First-principles data

formula & space group & case & method & mean atomic volume [Å^3/atom] & lab value \\
\hline
Mn6InGaC2 & P4/mmm & - & MACE-MPA-0 (machine-learned potential) & 12.1 & - \\
SnGeSi2O8 & Pmmm & +1.5% axial strain in the [010] direction & PBEsol & 9.4 & - \\
high-temperature clinoenstatite (MgSiO3) & - & +1% axial strain in the [001] direction & PET-MAD-S 1.6 (machine-learned potential) & 10.8 & unstrained MgSiO3 (Pbca): volume = 10.39 Å³/atom (diffraction) \\
PbSrZr2O6 & P4/mmm & - & MACE-MPA-0 (machine-learned potential) & 14.8 & - \\
In3GaSe4 & P3m1 & (10-10) in-plane biaxial strain of -1% & MACE-MPA-0+D3(BJ) (machine-learned potential) & 28.4 & - \\
Ga2PAs & P3m1 & - & PBEsol & 21.8 & - \\
defect chalcopyrite HgAl2Te4 & - & - & PBEsol & 31.6 & - \\
tetragonal CsO2 & I4/mmm & - & LDA & 20.9 & volume = 24.55 Å³/atom (diffraction) \\
Ta2V3CN4 & Cm & - & PET-MAD-S 1.6 (machine-learned potential) & 9.6 & - \\
AlNbSe2Te2 & P-6m2 & - & r2SCAN+D3(BJ) & 24.0 & - \\
TiSi6C7 & R3m & -0.75% axial strain in the [0001] direction & PET-OMat-S (machine-learned potential) & 10.8 & - \\
rock-salt TiC & Fm-3m & - & PBEsol & 9.9 & volume = 10.13 Å³/atom (diffraction) \\
CoCu & R-3m & +1.5% axial strain in the [11-20] direction & MACE-MPA-0 (machine-learned potential) & 11.5 & - \\
W3Ag & Cmmm & - & MACE-MPA-0 (machine-learned potential) & 16.3 & - \\
As & Pm-3m & - & LDA & 19.2 & As (R-3m): volume = 21.52 Å³/atom (299 K, diffraction) \\
Au4InSb & F-43m & - & MACE-MPA-0 (machine-learned potential) & 21.3 & - \\